DFT results

AlSb in F-43m, -3% uniaxial strain along [111]; PET-OMat-S (machine-learned potential); directionally averaged lattice thermal conductivity κL at 300 K: 35.20 W/m·K; 300 K lattice thermal conductivity (LTC) transverse to the c axis: 35.54 W/m·K; lattice contribution to the c-axis thermal conductivity at 300 K: 34.50 W/m·K; κl,avg (300 K, no isotope scattering): 35.88 W/m·K [measured: unstrained AlSb (sphalerite, F-43m): thermal conductivity = 60 W/(m K) (300 K); unstrained AlSb (zincblende, F-43m): thermal conductivity = 57 W/(m K) (298 K)]
4H-ZnS, +0.8% uniaxial strain along [0001]; r2SCAN; directionally averaged lattice thermal conductivity κL at 300 K: 29.73 W/m·K; 300 K lattice thermal conductivity (LTC) transverse to the c axis: 30.11 W/m·K; lattice contribution to the c-axis thermal conductivity at 300 K: 28.96 W/m·K; κl,avg (300 K, no isotope scattering): 32.53 W/m·K [measured: unstrained ZnS (phase not stated): thermal conductivity = 0.27 W/(cm K) (300 K, pulse method); unstrained ZnS (wurtzite, P63mc): thermal conductivity = 27 W/(m K) (in the basal plane)]
InAl3P2As2 in No. 115, -1% uniaxial strain along [110]; PET-OMAD-S (machine-learned potential); directionally averaged lattice thermal conductivity κL at 300 K: 14.36 W/m·K; 300 K lattice thermal conductivity (LTC) transverse to the c axis: 17.31 W/m·K; lattice contribution to the c-axis thermal conductivity at 300 K: 8.452 W/m·K; κl,avg (300 K, no isotope scattering): 14.37 W/m·K
GaAl2B2N5 in No. 44, at 4 GPa; PET-OMAD-S (machine-learned potential); directionally averaged lattice thermal conductivity κL at 300 K: 58.15 W/m·K; κl,avg (300 K, no isotope scattering): 60.88 W/m·K
RbLiTlSb in No. 160; r2SCAN; directionally averaged lattice thermal conductivity κL at 300 K: 0.621 W/m·K; 300 K lattice thermal conductivity (LTC) transverse to the c axis: 0.722 W/m·K; lattice contribution to the c-axis thermal conductivity at 300 K: 0.418 W/m·K; κl,avg (300 K, no isotope scattering): 0.635 W/m·K
ZnO in No. 223; PET-OMAD-S (machine-learned potential); directionally averaged lattice thermal conductivity κL at 300 K: 14.50 W/m·K; κl,avg (300 K, no isotope scattering): 15.13 W/m·K [measured: ZnO (P63mc): thermal conductivity = 60 W/(m K) (ceramic, 298 K, 0.5% porosity)]
Mg5ZnO6 in P4/mmm, +2% biaxial strain in the (001) plane; PET-MAD-S 1.6 (machine-learned potential); directionally averaged lattice thermal conductivity κL at 300 K: 14.41 W/m·K; 300 K lattice thermal conductivity (LTC) transverse to the c axis: 15.48 W/m·K; lattice contribution to the c-axis thermal conductivity at 300 K: 12.27 W/m·K; κl,avg (300 K, no isotope scattering): 14.88 W/m·K
HfOTe in No. 129; PET-OMat-S+D3(BJ) (machine-learned potential) (remark: doubtful: it relaxed to a cell whose proportions differ from the given one's by over 8%); directionally averaged lattice thermal conductivity κL at 300 K: 7.818 W/m·K; 300 K lattice thermal conductivity (LTC) transverse to the c axis: 11.08 W/m·K; lattice contribution to the c-axis thermal conductivity at 300 K: 1.295 W/m·K; κl,avg (300 K, no isotope scattering): 7.956 W/m·K
NbAsO5 in No. 85; PBEsol (remark: doubtful: two programs disagree under PBEsol); directionally averaged lattice thermal conductivity κL at 300 K: 8.216 W/m·K; 300 K lattice thermal conductivity (LTC) transverse to the c axis: 9.500 W/m·K; κl,avg (300 K, no isotope scattering): 8.223 W/m·K
In2Al2P3As in No. 25; PET-OMat-S+D3(BJ) (machine-learned potential); directionally averaged lattice thermal conductivity κL at 300 K: 18.77 W/m·K; κl,avg (300 K, no isotope scattering): 18.81 W/m·K
ordered Sn0.125Si0.875 in No. 121; PET-OMat-S (machine-learned potential); directionally averaged lattice thermal conductivity κL at 300 K: 36.76 W/m·K; 300 K lattice thermal conductivity (LTC) transverse to the c axis: 39.06 W/m·K; lattice contribution to the c-axis thermal conductivity at 300 K: 32.15 W/m·K; κl,avg (300 K, no isotope scattering): 39.99 W/m·K
zinc blende BP, +1.5% shear strain between [001] and [110]; PET-OMat-S (machine-learned potential); directionally averaged lattice thermal conductivity κL at 300 K: 419.7 W/m·K; κl,avg (300 K, no isotope scattering): 469.2 W/m·K [measured: unstrained BP (F-43m): thermal conductivity = 540 W/(m K)]
B3 BeTe; PET-OMat-S (machine-learned potential); directionally averaged lattice thermal conductivity κL at 300 K: 78.25 W/m·K; κl,avg (300 K, no isotope scattering): 158.1 W/m·K
LaAsO4 in No. 141; r2SCAN; directionally averaged lattice thermal conductivity κL at 300 K: 9.305 W/m·K; 300 K lattice thermal conductivity (LTC) transverse to the c axis: 8.125 W/m·K; lattice contribution to the c-axis thermal conductivity at 300 K: 11.66 W/m·K; κl,avg (300 K, no isotope scattering): 9.314 W/m·K
NaMgAs in No. 216; r2SCAN; directionally averaged lattice thermal conductivity κL at 300 K: 5.475 W/m·K; κl,avg (300 K, no isotope scattering): 5.520 W/m·K
ordered Cd0.5Hg0.5Te in No. 115, 4 + 4 superlattice; PBEsol; directionally averaged lattice thermal conductivity κL at 300 K: 1.575 W/m·K; 300 K lattice thermal conductivity (LTC) transverse to the c axis: 1.643 W/m·K; κl,avg (300 K, no isotope scattering): 1.583 W/m·K
CaZn2P2 in No. 164, +1.5% uniaxial strain along [11-20]; PET-MAD-S 1.6 (machine-learned potential); directionally averaged lattice thermal conductivity κL at 300 K: 6.019 W/m·K; 300 K lattice thermal conductivity (LTC) transverse to the c axis: 6.622 W/m·K; lattice contribution to the c-axis thermal conductivity at 300 K: 4.816 W/m·K; κl,avg (300 K, no isotope scattering): 6.243 W/m·K [measured: unstrained CaZn2P2 (P-3m1): thermal conductivity = 3.3 W/(m K) (295 K, experimental lattice thermal conductivity)]
rocksaline MgMoN2; PET-OMat-S+D3(BJ) (machine-learned potential); directionally averaged lattice thermal conductivity κL at 300 K: 63.64 W/m·K; 300 K lattice thermal conductivity (LTC) transverse to the c axis: 79.86 W/m·K; lattice contribution to the c-axis thermal conductivity at 300 K: 31.19 W/m·K; κl,avg (300 K, no isotope scattering): 79.88 W/m·K
zinc blende InSb, +1% biaxial strain in the (001) plane; r2SCAN; directionally averaged lattice thermal conductivity κL at 300 K: 15.47 W/m·K; 300 K lattice thermal conductivity (LTC) transverse to the c axis: 15.62 W/m·K; lattice contribution to the c-axis thermal conductivity at 300 K: 15.18 W/m·K; κl,avg (300 K, no isotope scattering): 15.57 W/m·K [measured: InSb (F-43m): thermal conductivity = 0.16 W/(cm K), or 16 W/(m K) (300 K, lattice part, n-type); unstrained InSb (F-43m): thermal conductivity = 16 W/(m K) (300 K, lattice part); unstrained InSb (cubic, F-43m): thermal conductivity = 0.17 W/(cm K) (300 K)]
ZB GaAs; PBEsol; directionally averaged lattice thermal conductivity κL at 300 K: 37.61 W/m·K; κl,avg (300 K, no isotope scattering): 38.39 W/m·K [measured: thermal conductivity = 46 W/(m K) (typical value)]
Mg6SeO5 in No. 157; PET-OMAD-S+D3(BJ) (machine-learned potential); directionally averaged lattice thermal conductivity κL at 300 K: 8.574 W/m·K; 300 K lattice thermal conductivity (LTC) transverse to the c axis: 7.033 W/m·K; lattice contribution to the c-axis thermal conductivity at 300 K: 11.65 W/m·K; κl,avg (300 K, no isotope scattering): 8.894 W/m·K
SnSSe in I212121; r2SCAN (remark: doubtful); directionally averaged lattice thermal conductivity κL at 300 K: 1.569 W/m·K; κl,avg (300 K, no isotope scattering): 1.594 W/m·K
ZnGaNO in Pmc21; PET-MAD-S 1.6 (machine-learned potential); directionally averaged lattice thermal conductivity κL at 300 K: 39.73 W/m·K; κl,avg (300 K, no isotope scattering): 41.66 W/m·K
Al3As2Sb in No. 156, at 2 GPa; PET-MAD-S 1.6 (machine-learned potential); directionally averaged lattice thermal conductivity κL at 300 K: 28.38 W/m·K; 300 K lattice thermal conductivity (LTC) transverse to the c axis: 33.88 W/m·K; lattice contribution to the c-axis thermal conductivity at 300 K: 17.36 W/m·K; κl,avg (300 K, no isotope scattering): 28.62 W/m·K
ordered Ge0.625Sn0.375 in No. 115; PET-OMat-S (machine-learned potential); directionally averaged lattice thermal conductivity κL at 300 K: 9.849 W/m·K; 300 K lattice thermal conductivity (LTC) transverse to the c axis: 11.46 W/m·K; lattice contribution to the c-axis thermal conductivity at 300 K: 6.636 W/m·K; κl,avg (300 K, no isotope scattering): 10.43 W/m·K
MgCN2 in No. 62; PET-OMat-S (machine-learned potential); directionally averaged lattice thermal conductivity κL at 300 K: 9.162 W/m·K; κl,avg (300 K, no isotope scattering): 9.376 W/m·K
NaInSe2 in R-3m; PET-MAD-S 1.6 (machine-learned potential); directionally averaged lattice thermal conductivity κL at 300 K: 1.986 W/m·K; 300 K lattice thermal conductivity (LTC) transverse to the c axis: 2.390 W/m·K; lattice contribution to the c-axis thermal conductivity at 300 K: 1.179 W/m·K; κl,avg (300 K, no isotope scattering): 1.998 W/m·K
half-Heusler TiCoSb in No. 216, -2% uniaxial strain along [110]; PET-OMAD-S (machine-learned potential); directionally averaged lattice thermal conductivity κL at 300 K: 18.94 W/m·K; κl,avg (300 K, no isotope scattering): 19.29 W/m·K [measured: unstrained TiCoSb (F-43m): thermal conductivity = 12 W/(m K) (300 K)]
GaTaO4 in No. 65, +2% uniaxial strain along [100]; PET-MAD-S 1.6 (machine-learned potential); directionally averaged lattice thermal conductivity κL at 300 K: 15.26 W/m·K; κl,avg (300 K, no isotope scattering): 15.29 W/m·K
MgZnIn4O8 in No. 216, -2.25% uniaxial strain along [111]; PET-OMAD-S (machine-learned potential); directionally averaged lattice thermal conductivity κL at 300 K: 15.86 W/m·K; 300 K lattice thermal conductivity (LTC) transverse to the c axis: 16.22 W/m·K; lattice contribution to the c-axis thermal conductivity at 300 K: 15.12 W/m·K; κl,avg (300 K, no isotope scattering): 15.97 W/m·K
ordered In0.75Ga0.25P in No. 215; r2SCAN; directionally averaged lattice thermal conductivity κL at 300 K: 53.18 W/m·K
BeS in P4/nmm; PET-MAD-S 1.6+D3(BJ) (machine-learned potential); directionally averaged lattice thermal conductivity κL at 300 K: 49.08 W/m·K; 300 K lattice thermal conductivity (LTC) transverse to the c axis: 73.01 W/m·K; lattice contribution to the c-axis thermal conductivity at 300 K: 1.212 W/m·K; κl,avg (300 K, no isotope scattering): 50.21 W/m·K